DFT results

| compound | space group | system | theory | result | expt. |
|---|---|---|---|---|---|
| TiSiC2 | R3m | - | HSE06 hybrid DFT | computed electronic band gap 2.07 eV | - |
| MoS2 | - | sheet, +1.2% biaxial strain in its plane | DFT-LDA | lowest zone-centre optic mode frequency (negative when imaginary) 286.7 cm^-1 | - |
| trigonal MgZnO2 | P3m1 | (0001)-plane biaxial strain: +1% | GW (G₀W₀@PBE) | computed minimum direct band gap 3.382 eV | MgZnO2 (alloy, P63mc): band gap 4.5 eV (film) |
| trigonal Zn2SSe | P3m1 | (0001)-plane biaxial strain: -1% | DFT (PBEsol) | CBM effective mass 0.13 m_0 | - |